α′-CoFe, ruthenium replacing cobalt (RuCo), 12.5% Ru | PBE | density of states within about 0.4 eV of the Fermi level 0.755 states/eV per atom | spin polarisation near the Fermi level -42.69 % | net spin moment of the cell 35.63 μB | largest spin moment on one atom 2.815 μB
ZrTiS3Se in P3m1, No. 156, arsenic replacing sulfur (AsS) (site 2 of 3), 1 in 12 | r2SCAN | density of states within about 0.4 eV of the Fermi level 0.254 states/eV per atom
Ni in I4/mmm, No. 139 | vdW-DF-C09 | density of states within about 0.4 eV of the Fermi level 1.584 states/eV per atom | spin polarisation near the Fermi level -66.53 % | largest spin moment on one atom 0.632 μB [measured: Ni (Fm-3m): ordered moment 0.62 μB (for Ni, neutron scattering)]
W3Ag in P2/m, No. 10 | TPSS | density of states within about 0.4 eV of the Fermi level 0.636 states/eV per atom
C14 YOs2 in P63/mmc, No. 194 | LDA | density of states within about 0.4 eV of the Fermi level 0.934 states/eV per atom
rock-salt TiN, niobium replacing titanium (NbTi), 1 in 16 | LDA | density of states within about 0.4 eV of the Fermi level 0.409 states/eV per atom
OsO3 in Pm-3m, Cl substituting for O, 1 in 24 | r2SCAN (remark: doubtful) | density of states within about 0.4 eV of the Fermi level 0.408 states/eV per atom
Nb4AsP3 in Pmm2, No. 25 | WC | density of states within about 0.4 eV of the Fermi level 0.289 states/eV per atom
CaLi2 in I41/amd, No. 141, lanthanum replacing calcium (LaCa), 1 in 8 | PBEsol+D3(BJ) | density of states within about 0.4 eV of the Fermi level 0.818 states/eV per atom
Ru3Rh2Al5 in C2/m, No. 12, tin replacing aluminum (SnAl) (next to 4 Rh and 4 Ru), 20% Sn | PBE | density of states within about 0.4 eV of the Fermi level 0.288 states/eV per atom
Nb2VSi6 in C222, No. 21, neutral missing niobium atom (Va_Nb), 36-atom cell | r²SCAN+SOC | density of states within about 0.4 eV of the Fermi level 0.331 states/eV per atom
Si2C in Imm2, No. 44 | PBE+D3 | density of states within about 0.4 eV of the Fermi level 0.132 states/eV per atom
SrAl4 in I4/mmm, No. 139 | PBEsol | density of states within about 0.4 eV of the Fermi level 0.293 states/eV per atom
NbMoS4 in P-6m2, No. 187, neutral antisite niobium on the molybdenum sublattice (NbMo), 24-atom cell | PBE (remark: doubtful) | density of states within about 0.4 eV of the Fermi level 0.486 states/eV per atom
MgCu3S2Se2 in P3m1, Ag substituting for Mg, 1 in 4 | PBE | density of states within about 0.4 eV of the Fermi level 0.658 states/eV per atom
YCuAs2 in P4/nmm, neutral As interstitial, 32-atom cell | LDA | density of states within about 0.4 eV of the Fermi level 0.303 states/eV per atom